Computed values

Cl6In2KY in R3, R3-ordered, unlike-pair fraction 60% / PET-MAD-S 1.6 (machine-learned potential) / volume 33.4 Å³ per atom
Al5N6TlZr12 in P-62m / PET-OMat-S (machine-learned potential) / volume 16.8 Å³ per atom
CrB-type VB in Cmcm, -2.25% uniaxial strain along [100] / r²SCAN / volume 8.9 Å³ per atom [experiment: unstrained VB (Cmcm): volume = 9.16 Å³/atom (295 K, diffraction)]
Co2Ga4IrNi in R-3m / r²SCAN / volume 12.5 Å³ per atom